Computed values

compound & space group & case & theory & remark & result & observed \\
\hline
AlIr$_{2}$Zn & - & slab cut parallel to the (110) plane, ~13 Å thick, outermost Ir replaced by Co & HSE & - & spin polarization near the Fermi level -1.57 %; largest local magnetic moment (spin contribution) 1.821 μ_B & - \\
wadsleyite (Mg$_{2}$O$_{4}$Si) & Imma, no. 74 & bismuth on the silicon site (Bi$_{\mathrm{Si}}$), site fraction 1/4 & HSEsol & - & theoretical maximum gap around the Fermi energy 3.026 eV; theoretical gap between the highest occupied and lowest unoccupied levels 1.104 eV; cell spin magnetic moment 1 μ_B; largest local magnetic moment (spin contribution) 0.264 μ_B & undoped Mg2O4Si (Pnma): optical gap = 8.4 eV (optical absorption and reflectivity) \\
V4Pd & Fmmm & (100) surface, 10.7 Å film & WC & doubtful: it includes the strain energy of another functional's geometry & E$_{surf}$ 2.7 J m-2 & - \\
CoPt & - & slab cut parallel to the (001) plane, ~7 Å thick, outermost Pt replaced by Rh & GGA-PBEsol & doubtful & net spin moment 1.3 Bohr magnetons per atom & - \\
InNb$_{15}$ & Pm$\bar{3}$m, no. 221 & neutral indium-on-niobium antisite (In$_{\mathrm{Nb}}$) (site 3 of 4), supercell of 32 atoms, under niobium-rich conditions & SOGGA & doubtful: it includes the strain energy of another functional's geometry & formation enthalpy 0.1 eV & - \\
AsK$_{4}$P$_{3}$Si$_{2}$ & Cm, no. 8 & - & r²SCAN & - & formation energy per atom -0.6 eV per atom & - \\
Ag$_{3}$CaSr & Cmcm, no. 63 & - & PBEsol+D3(BJ) & doubtful: it includes the strain energy of another functional's geometry & formation energy per atom -0.2 eV per atom & - \\
Al$_{2}$Cu$_{3}$Zn (001) & Imma, no. 74 & 18.8 Å thick film & r²SCAN & - & theoretical band gap 0.0 eV & - \\
YNi4Sn6 & I-42m & - & PET-OMat-S (machine-learned potential) & without LO-TO splitting & highest Γ-point phonon frequency 230 cm^-1 & - \\
1T-S$_{2}$Ti & P$\bar{3}$m1, no. 164 & ruthenium on the titanium site (Ru$_{\mathrm{Ti}}$), site fraction 1/9 & GGA-PBEsol & doubtful: the moment doesn't fit the electron count, so bands are partly filled on this k-mesh & cell spin magnetic moment 0.984 μ_B; largest local magnetic moment (spin contribution) 0.462 μ_B & - \\
face-centered cubic Pt (311) & - & 3.5 Å thick film & HSE & - & vacuum work function 5.4 eV & Pt (fcc (A1), Fm-3m): work function = 5.3 eV (thermionic) \\
Cu$_{3}$Zr (0001) & P6$_{3}$/mmc, no. 194 & 4.2 Å thick film & WC & - & vacuum work function 4.0 eV & - \\
Br$_{5}$Cs$_{2}$MoO (100) & I4mm, no. 107 & 3.7 Å thick film & r²SCAN & - & E$_{surf}$ 0.1 J m-2 & - \\
Lu$_{2}$O$_{7}$Si$_{2}$ & P2$_{1}$/c, no. 14 & - & vdW-DF2 & doubtful & direction-averaged hole mass m$_{h}$ (harmonic mean) 1.958 m_e & - \\
BrHSZr & - & neutral bromine vacancy defect (v$_{\mathrm{Br}}$) in a sheet, 48 atoms/cell & r²SCAN+rVV10 & doubtful & conduction band minimum below the vacuum level 5.5 eV & - \\
AuRh$_{2}$Y$_{5}$ & Fmmm, no. 69 & - & MGGAC & - & density of states N(E) averaged over approximately E$_{F}$ ± 0.4 eV 0.836 states/eV per atom & - \\
PbMnBr4 & P2/m & sheet, 3 layers & HSE06+D3 & - & energy of cleavage 0.1 J m-2 & - \\
AuCu$_{2}$GaTe$_{4}$ & I$\bar{4}$2m, no. 121 & neutral tellurium vacancy defect (v$_{\mathrm{Te}}$), 32 atoms/cell & r²SCAN & - & mean radial shift ⟨Δr⟩ of the defect's first neighbours (negative if inward) 0.754 Å; maximum atomic displacement in the host lattice 0.853 Å & - \\
InGa3Al6As6Sb4 & C2 & - & r²SCAN & - & atomic volume 26 Å³ per atom & - \\
Hf$_{2}$S$_{3}$Se$_{3}$Sn & P3m1, no. 156 & aluminum on the tin site (Al$_{\mathrm{Sn}}$), site fraction 1/4 & rVV10 & - & substitution energy -0.8 eV & - \\
CoPdPt$_{7}$ & Fmm2, no. 42 & - & PET-OMat-S (machine-learned potential) & - & incompressibility 218 GPa & - \\
BaLi$_{2}$SSiTe$_{3}$ & Cm, no. 8 & - & LDA & - & atomic volume 27 Å³ per atom & - \\
Ag$_{5}$IrSc$_{6}$ (010) & Cmmm, no. 65 & 7.1 Å thick film & GGA-PBEsol & - & density of states N(E) averaged over approximately E$_{F}$ ± 0.2 eV 1.022 states/eV per atom & - \\
Nb3WMo2 & - & (010) film, about 8 Å thick ({100} on the underlying tetragonal axes), with Ta for the outermost Mo & r²SCAN & - & theoretical band gap 0.0 eV & - \\
Ni$_{2}$Ti$_{3}$W (101) & P4/mmm, no. 123 & 11.7 Å thick film & LDA & - & density of states N(E) averaged over approximately E$_{F}$ ± 0.2 eV 1.253 states/eV per atom & - \\
MoNb$_{6}$ (100) & C2/m, no. 12 & 15.3 Å thick film & r²SCAN & - & density of states N(E) averaged over approximately E$_{F}$ ± 0.2 eV 1.107 states/eV per atom & - \\
Pt$_{3}$Se$_{8}$Ti & P$\bar{3}$m1, no. 164 & - & HSE06+D3(BJ) & doubtful: the average over energy may be far from the value at the Fermi level itself, and can even change the other way & density of states N(E) averaged over approximately E$_{F}$ ± 0.4 eV 0.132 states/eV per atom & - \\
Cd$_{5}$Hg$_{3}$Se$_{6}$Te$_{2}$ & P1, no. 1 & neutral cadmium vacancy defect (v$_{\mathrm{Cd}}$) (site 4 of 5), pure-element reservoirs, 32-atom supercell & vdW-DF-C09 & doubtful: it includes the strain energy of another functional's geometry & formation enthalpy 2.6 eV & - \\
CdHg$_{4}$MgS$_{6}$ & Cm, no. 8 & - & GGA-PBEsol & - & atomic volume 25 Å³ per atom & - \\
LiScIrSb & F-43m & - & HSE & - & theoretical band gap 1.4 eV & - \\
HKNaP & P3m1, no. 156 & - & r²SCAN & - & atomic volume 23 Å³ per atom & - \\
β-TaNO & P21/c & (110) surface, 7.0 Å film & HSE & - & theoretical E$_{g}$ (direct) 3.073 eV & bulk TaNO (P21/c): smallest direct gap = 2.67 eV (powder, optical) \\